LaAl3 (lanthanum trialuminide) (R-3m) was studied in HSE06 hybrid DFT (remark: doubtful: it includes the strain energy of another functional's geometry), where its heat of formation equals -0.45 eV/atom. Experiment gives LaAl3 (P63/mmc) a formation enthalpy of -176 kJ/mol (powder, direct calorimetry).
Within revTPSS, the Ta-Fe-Ir-Al compound TaFeIrAl (F-43m) is found to have a heat of formation of -0.57 eV/atom.
Within HSE06+D3(BJ), ordered Cd0.5Zn0.5I1.5Br0.5 (P1) is found to have a heat of formation of -0.99 eV/atom.
Within rVV10, Na2MoBr6 (R-3) is found to have a heat of formation of -1.26 eV/atom.
Within RPA@r²SCAN, kesterite Cu2ZnGeS4 (I-4) is found to have a heat of formation of -0.66 eV/atom.
Within r2SCAN meta-GGA, Mg2EuAs2 (P-3m1) is found to have a heat of formation of -1.17 eV/atom.
the Nb-Ir compound Nb3Ir (Pm-3n) was studied in DFT (PBEsol), where its heat of formation equals -0.43 eV/atom.
S5TeZn6 (Cm) was studied in r2SCAN meta-GGA, where its heat of formation equals -0.88 eV/atom.
Within r2SCAN meta-GGA, CHf2N2Nb (I4/mmm) is found to have a heat of formation of -1.51 eV/atom.
Within r²SCAN+SOC, the Ti-Ta-Ru compound TiTa2Ru (I4/mmm) is found to have a heat of formation of -0.37 eV/atom.
the calcium platinum silver germanide CaPtAgGe2 (I-4m2) was studied in HSE06 hybrid DFT, where its heat of formation equals -0.53 eV/atom.
ordered Ti0.8Zr0.2SSe (P3m1) was studied in r2SCAN meta-GGA (remark: doubtful: it includes the strain energy of another functional's geometry), where its heat of formation equals -1.45 eV/atom.
AsBrS (P-1) was studied in optB88-vdW, where its heat of formation equals -0.49 eV/atom.
Within r2SCAN meta-GGA, ordered In0.25Al0.75Sb0.25As0.75 (P3m1) is found to have a heat of formation of -0.45 eV/atom.
the beryllium magnesium zinc telluride BeMgZn2Te4 (P-42m) was studied in DFT (PBEsol), where its heat of formation equals -0.46 eV/atom.
Co4NiPd3Si4 (I-42m) was studied in DFT (PBEsol), where its heat of formation equals -0.29 eV/atom.
Within TM, the titanium tungsten indium carbide TiWInC (P63mc) is found to have a heat of formation of -0.42 eV/atom.
Within DFT (PBEsol), the Ta-Mo-Ni-Pt compound TaMoNiPt (Pmmm) is found to have a heat of formation of -0.34 eV/atom.
Within PET-OMAD-S (machine-learned potential), In2STe2 (Imm2) is found to have a heat of formation of -0.34 eV/atom.
the tin mercury sulfide SnHgS2 (R-3m) was studied in DFT (PBEsol), where its heat of formation equals -0.28 eV/atom.
BiPO4 (bismuth phosphate) (Cmcm) was studied in r2SCAN meta-GGA, where its heat of formation equals -2.14 eV/atom. In experiments on BiPO4 (monoclinic, P21/c), the formation enthalpy is -1173 kJ/mol.
Within HSE06 hybrid DFT, Ba2Cd3Ge (R-3m) is found to have a heat of formation of -0.34 eV/atom.
Within DFT-LDA, KTaO3 (Cmmm) (remark: doubtful: it includes the strain energy of another functional's geometry) is found to have a heat of formation of -3.01 eV/atom. In the lab, KTaO3 (perovskite, Pm-3m) shows a formation enthalpy of -1408 kJ/mol, or -2.919 eV/atom (powder, calorimetry).
Within optB88-vdW, the Ca-Zr-Cu compound CaZrCu2 (P4/mmm) is found to have a heat of formation of -0.15 eV/atom.